Computed values

| formula | space group | case | experiment | method | result |
|---|---|---|---|---|---|
| Al2S3 (aluminum sulfide) | R-3c, #167 | - | Al2S3 (α, P61): band gap = 4.1 eV (300 K) | HSE06 | calculated smallest direct band-gap energy Eg,dir 3.69 eV |
| SrAlIO6 | P312, #149 | (2-1-12) surface plane | - | r2SCAN | γ_surf 1.2 J/m² |
| Ta2Te3 | C2/m | (20-1) surface | - | r2SCAN+rVV10 | work function 4.8 eV |
| KFeO2 (potassium iron oxide) | Immm, #71 | - | KFeO2 (Pbca): volume = 15.55 Å³/atom (diffraction) | r2SCAN+U | mean atomic volume 17 A^3/atom |
| Mn-Al compound Mn4Al11 | P-1, #2 | - | - | PBEsol+DMFT at 600 K with a fixed double counting, paramagnetic | energy gap from paramagnetic DMFT 0.0 eV; DMFT quasiparticle mass enhancement m*/mb 2.97; Sommerfeld parameter γ per f.u. in dynamical mean-field theory (DMFT) 77.3 mJ/(mol K²); largest equal-time local moment along one axis in DMFT 2.37 Bohr magnetons; maximum persistent local magnetic moment along one axis in the paramagnetic state (DMFT) 1.49 Bohr magnetons |
| In7Te | Fm-3m | (311) surface | - | r2SCAN+rVV10 | γ_surf 0.5 J/m² |
| calcite-type ScBO3 | - | - | density = 3.45 g/cm³ (calcite type) | r2SCAN | mass per unit volume 3.44 g/cm^3; energy above the convex hull of competing phases -18 meV/atom; E_coh 7.02 eV per atom |
| MgI2·2H2O | C2/m, #12 | - | - | diffusion Monte Carlo on cohesion (with LDA's fixed nodes, against r2SCAN+rVV10) | DMC correction to the cohesive energy -0.06 eV per atom |